MnCo2Ni9 in I4/mmm, I4/mmm order with 67% unlike pairs
functional: MEAM (force field)
bulk modulus K: 189 GPa

AgNCO in Cmcm
functional: DFT (LDA)
bulk modulus K: 37 GPa

Ge2TeSe in P4/mmm
functional: rev-vdW-DF2
bulk modulus K: 54 GPa
experiment: Ge2TeSe (alloy, R3m): bulk modulus 43 GPa (synchrotron powder XRD in a diamond anvil cell)

TiCo3 in Pm-3m, constrained to the ZrCo3 lattice
functional: SevenNet-l3i5 (machine-learned potential)
bulk modulus K: 138 GPa

Y3BiO6 in R-3
functional: DFT-PBEsol
bulk modulus K: 140 GPa

Zr5Mn4Ru in P4/mmm
functional: SevenNet-0 (machine-learned potential)
bulk modulus K: 168 GPa

FeB-type hafnium monosilicide
functional: DFT (r2SCAN)
bulk modulus K: 159 GPa

Au2SnS2Se in Cmc2_1
functional: DFT (r2SCAN)
bulk modulus K: 16 GPa